Calculated properties

PBE gives Ga4Sb3P (P-43m) an average volume per atom of 28 Å^3/atom.
PET-OMat-S (machine-learned potential) gives MgCdO2 (P4/mmm) an average volume per atom of 12 Å^3/atom.
PET-OMat-S (machine-learned potential) gives Sc3InN4 (C2/m) (+0.75% biaxial strain in the (001) plane) an average volume per atom of 12 Å^3/atom.
PET-MAD-S 1.6 (machine-learned potential) gives ZrTiO4 (P-4m2) (at 6 GPa) an average volume per atom of 10 Å^3/atom.
LDA predicts that Cr3GaB4 (Pmmm) has an average volume per atom of 8 Å^3/atom.
MACE-MPA-0 (machine-learned potential) gives alpha-MoSi2 (I4/mmm) (-1.5% biaxial strain in the (110) plane) an average volume per atom of 13 Å^3/atom. As measured, unstrained MoSi2 (I4/mmm) has a volume of 13.42 Å³/atom (diffraction).
PBE predicts that InGa2AlSb2As2 (Cm) (at 1 GPa) has an average volume per atom of 28 Å^3/atom.
rev-vdW-DF2 predicts that Sn2Cd2SeTe3 (Pmm2) (+2.4% uniaxial strain along [001]) has an average volume per atom of 29 Å^3/atom.
PBE predicts that SrHgPBr (Pmm2) has an average volume per atom of 32 Å^3/atom.
PBE predicts that NbHf2MoC4 (Cmm2) has an average volume per atom of 12 Å^3/atom.
MACE-MPA-0 (machine-learned potential) predicts that SiO2 (Ama2) has an average volume per atom of 16 Å^3/atom. Experimentally, SiO2 (P3121) has a volume of 12.58 Å³/atom (diffraction).
PBE+U gives Li2Cr4O7 (C2/c) an average volume per atom of 11 Å^3/atom.